compound; symmetry; case; theory; remark; result; expt.
WCdMg₂Te₆; Pmmn, #59; -; DFT-PBE; doubtful: it includes the strain energy of another functional's geometry; formation energy -0.09 eV per atom; -
ordered InP₀.₅As₀.₅; P4̄m2, #115; uniaxial strain ∥ [001]: +0.75%; DFT (LDA); without LO-TO splitting; highest zone-center phonon frequency 305 cm⁻¹; -
InTe; I4/mcm, #140; -; DFT (LDA); -; formation energy -0.27 eV per atom; formation enthalpy -71.2 kJ/mol (298.15 K, direct synthesis in a calorimetric bomb)
In2GaAlO6; P-6m2; -1% biaxial strain in the (0001) plane; hybrid DFT (HSE06); -; calculated smallest direct gap 3.624 eV; -
BiPdLaSb; P4/nmm, #129; -; MACE-MPA-0 (machine-learned potential); -; lowest optical phonon at the zone centre (negative if imaginary) 14.73 cm⁻¹; -
Nb5C2N3; R-3m; at 2 GPa; SevenNet-l3i5 (machine-learned potential); -; volume 11.1 Å³ per atom; -
SnGaSr; P6₃/mmc, #194; -; DFT (r2SCAN); -; formation energy -0.64 eV per atom; -
Fe₂Rb₂O₃F₂; C2/m, #12; -; PBE+U; -; volume 19.4 Å³ per atom; -
VHfSe₂Te₂; -; free-standing 2D crystal; DFT-PBE; -; "lattice constant a 3.702 Å; lattice constant b 6.390 Å; mean distance to the nearest neighbour 2.639 Å; height between the outermost atoms 3.413 Å"; -
monoclinic CsH₂PO₄; P2₁/m, #11; uniaxial strain ∥ [001]: -4.5%; DFT (r2SCAN); -; "energy relative to the unstrained cell 3.653 meV/atom; uniaxial stress, positive in tension -1.955 GPa"; -
VPt3Se8; P2/m; -; DFT (r2SCAN); -; "density of states within about 0.4 eV of the Fermi level 0.278 states/eV per atom; spin polarisation near the Fermi level 39.90 %; largest spin moment on one atom 1.729 μB"; -
bcc Mo; -; under 3 GPa pressure; DFT-PBEsol; -; "density of states within about 0.2 eV of the Fermi level 0.614 states/eV per atom; mean Fermi velocity 8.092 10⁵ m/s"; -
moschelite (HgI); -; uniaxial strain ∥ [100]: +0.75%; r2SCAN+D3(BJ); -; "lattice constant c 11.77 Å; density 7.573 g/cm³; mean distance to the nearest neighbour 2.696 Å; shortest distance from Hg to its first shell of neighbours 2.626 Å; longest distance from Hg to its first shell of neighbours 2.766 Å; mean transverse strain -0.352 %"; "unstrained HgI (moschelite, I4/mmm): a = 4.92, c = 11.6 Å; unstrained HgI (tetragonal, I4/mmm): density 7.7 g/cm³"
W2MoS6O3; Cmmm; at 3 GPa; MACE-MPA-0 (machine-learned potential); -; volume 21.9 Å³ per atom; -
ordered PbZr₀.₅Ti₀.₅O₃; P4/mmm, #123; -; hybrid DFT (HSE06); -; calculated band gap 2.85 eV; -
HfMg₄SiO₈; F4̄3m, #216; -; MACE-MPA-0 (machine-learned potential); -; "longitudinal speed of sound in a polycrystal 7.133 km/s; transverse speed of sound in a polycrystal 3.807 km/s; elastic Debye temperature 572.5 K"; -